Calculated properties

Experiment gives unstrained SiC (2H, P63mc) a band gap of 3.2 eV. HSE06@PBE predicts that 2H-SiC (P63mc) (+1.5% biaxial strain in the (0001) plane) has a theoretical E_gap of 3.33 eV.
GFN1-xTB (tight binding) predicts that B3N2As (I-4m2, tetragonal) (-2% uniaxial strain along [100]) has an E_strain of 6.006 meV atom⁻¹ and a σ_uniaxial (tensile > 0) of -11.88 GPa.
MACE-MPA-0 (machine-learned potential) gives TaCoCuAl (P4mm) a compression modulus of 181 GPa.
DFT (PBEsol) predicts that LiScS2 (R-3m, rhombohedral) (+2.25% uniaxial strain along [1-100], other dimensions held) has an E_strain of 3.547 meV atom⁻¹ and a σ_uniaxial (tensile > 0) of 2.959 GPa.
DFT (PBEsol) predicts that cristobalite-like boron phosphate (at 16 GPa) has an elastic tensor component C33 of 265.0 GPa, an elastic tensor component C44 of 115.9 GPa, a Poisson's ratio from the Hill-averaged bulk and shear moduli of 0.237, a longitudinal wave velocity of the polycrystalline aggregate of 8.119 km/s, a shear sound speed (polycrystalline) of 4.765 km/s and a Debye temperature from elastic wave velocities of 766.3 K.
DFT (PBE) gives In2AlP2Sb (I-4m2, tetragonal) an effective mass of electrons of 0.06 m_e.
DFT (PBEsol) predicts that antifluorite Na2Se (Fm-3m) (at 1 GPa) has an effective mass of electrons of 0.23 m_e.
In experiments on K3Sb (P63/mmc), the band gap is 1.1 eV (α). GW (G0W0@PBE) gives hexagonal potassium antimonide (remark: doubtful: differences from other cells or methods may come from unequal k-meshes, smearings or other settings) a theoretical direct gap E_g,dir of 0.831 eV.
DFT (PBE) predicts that Nb3Sb (Pm-3n, cubic) (remark: doubtful) has a near-Fermi-level density of states (DOS, window half-width ≈ 0.2 eV) of 0.487 states/eV per atom.
As measured, unstrained Ag (Fm-3m) has a volume of 17.05 Å³/atom (293 K, diffraction). PBE+D3(BJ) predicts that silver (Ag) (-3% biaxial strain in the (001) plane) has a V/N of 16.6 Å^3/atom.
DFT (PBE) predicts that CsCl-type RhMg has a theoretical E_gap of 0.00 eV.
DFT (PBE) gives Al2NP (Pmc2_1, orthorhombic) an E_form of -0.84 eV/atom.
PBEsol+U gives MgZnO2 (P-6m2, hexagonal) an effective mass of electrons of 0.28 m_e.
As measured, Zr (Im-3m) has a volume of 23.72 Å³/atom (diffraction). DFT (PBEsol) gives face-centered cubic zirconium a V/N of 22.2 Å^3/atom.
r2SCAN meta-GGA gives TiMoC (P3m1) (remark: doubtful: the cell is unstable against strain in DFT) an elastic tensor component C44 of 39.88 GPa, a Poisson's ratio from the Hill-averaged bulk and shear moduli of 0.368, a longitudinal wave velocity of the polycrystalline aggregate of 6.824 km/s, a shear sound speed (polycrystalline) of 3.114 km/s and a Debye temperature from elastic wave velocities of 449.7 K.
DFT (PBEsol) predicts that MoSiC2 (P-4m2, tetragonal) has a density ρ of 5.296 g cm⁻³, a mean nearest-neighbour (NN) spacing of 1.934 Å, a cell length a of 3.118 Å, a c of 4.776 Å and an average Mo-site bond length (4 nearest neighbors) of 2.027 Å.
DFT (PBEsol) gives VWSi (F-43m) a total magnetic moment per atom of 0.33 μB/atom.
BLYP predicts that HfTiN (Pmn21) has a V/N of 14.5 Å^3/atom.
r2SCAN meta-GGA gives MoNb2N3 (P-6m2, hexagonal) a theoretical E_gap of 0.00 eV.
In experiments on Li3P (hexagonal Na3As-type, P63/mmc), the bulk modulus is 30 GPa (powder, 300 K, XRD pressure-volume data). DFT (PBEsol) predicts that lithium phosphide (Li3P) (Fm-3m, cubic) has a compression modulus of 46 GPa.
r2SCAN meta-GGA gives β-brass (CuZn) (Pm-3m) (at 8 GPa) a near-Fermi-level density of states (DOS, window half-width ≈ 0.2 eV) of 0.229 states/eV per atom, a mean magnitude of the group velocity on the Fermi surface of 14.13 10⁵ m/s, a direction-averaged ω_p of 10.06 eV and a direction-averaged ρλ of 6.918 10⁻¹⁶ Ω m².
DFT (PBE) gives rutile magnesium fluoride (at 2 GPa) a reciprocal of the direction-averaged inverse hole effective mass of 3.040 m_e.
PBE+D3(BJ) predicts that 2H-tin disulfide (at 1 GPa) has a volume strain ε_V of -3.059 %.
In the lab, unstrained Hf (P63/mmc) shows an electron–phonon coupling constant of 0.34 (by McMillan's formula). In the lab, unstrained Hf (hexagonal, P63/mmc) shows a resistivity of 32 μΩ cm (single crystal, in the basal plane, 273 K) and a resistivity of 32.7 μΩ cm (single crystal, along c, 273 K). DFT (PBEsol) gives alpha-hafnium (+1% biaxial strain in the (0001) plane) a phonon-induced electrical resistivity parallel to the basal plane at room temperature of 30.56 micro-ohm cm, a c-axis resistivity due to electron-phonon scattering at room temperature of 29.16 micro-ohm cm, an EPC constant λ of 0.424 and an electronic mean free path at room temperature of 4.952 nm.